Computed values

Compound; System; Theory; Ionization potential [eV]; experimental value
tetragonal SrTiO3(100) slab; thickness t = 5.6 Å; DFT (r2SCAN); 5.71; SrTiO3 (cubic perovskite, Pm-3m): ionisation energy 7.5 eV ((001) face, photoelectron spectroscopy)